r2SCAN+rVV10 run on BeZnSi2P4 (I-4, #82), bismuth dopant on a zinc site, 1 in 5 finished: computed width of the largest electronic gap close to EF = 0.666 eV, computed HOMO-LUMO gap = 0.000 eV
BEEF-vdW run on NiAl7 (Fm-3m, #225), neutral aluminum-site vacancy (next to 10 Al and 2 Ni), 64-atom cell (remark: doubtful) finished: average DOS within approximately ±0.4 eV of the Fermi level = 0.467 states/eV per atom
r²SCAN run on Ge23Se (P1, #1), close pair finished: d_min(Se–Se) = 3.048 Å
MACE-MPA-0 (machine-learned potential) run on Hf2ZrSnO8 (P-42m) finished: isotropic aggregate VS = 2.227 km/s, θD from the mean sound velocity = 333.7 K
LDA run on Ag4In5 (C2/m, #12), zinc dopant on an indium site (10-fold site), 1 in 15 (remark: doubtful: it includes the strain energy of another functional's geometry) finished: ΔE_sub = 0.08 eV
BEEF-vdW run on SrAsH (P2_1/m, #11), (110) facet, 12.6 Å film finished: electron affinity (EA) = 2.96 eV
r2SCAN+rVV10 run on Ca4IrO6 (R-3c), C substituting for O, 1 in 24 finished: total magnetic moment per cell = 2 Bohr magnetons, largest local spin magnetic moment μ_spin = 0.464 Bohr magnetons
LDA run on Si2N2O (Cmc2_1, #36), palladium dopant on a silicon site, 1 in 24 (remark: doubtful: it includes the strain energy of another functional's geometry) finished: ΔE_sub = 9.23 eV
r²SCAN run on KBaMo6Te6 (P-6, #174) finished: arithmetic mean of the Voigt and Reuss shear moduli = 25.11 GPa, modulus of elasticity (Hill average) = 62.55 GPa, energy relative to the composition-weighted average of BaMo3Te3 and KMo3Te3 in their P63/m forms = -6.452 meV atom⁻¹, Hill-averaged Poisson ratio = 0.245, longitudinal wave velocity of the polycrystalline aggregate = 3.329 km/s, isotropic aggregate VS = 1.933 km/s
PBEsol run on CaCuP2, (100) slab, about 10 Å thick (on the ordered crystal's own axes), with La for the outermost Ca finished: work function = 3.97 eV
HSE06+D3 run on Bi2Se2Te (C2/m, #12) finished: computed Eg = 1.34 eV; vs experimental value: Bi2Se2Te (alloy, R-3m): band gap = 0.25 eV (ARPES at 10-80 K)
r²SCAN run on Pt2Ag3 (I4/mmm) finished: a = 2.798 Å, c lattice constant = 20.83 Å, calculated density = 14.53 g/cm³, average nearest-neighbor distance ⟨dNN⟩ = 2.798 Å, shortest interatomic distance = 2.798 Å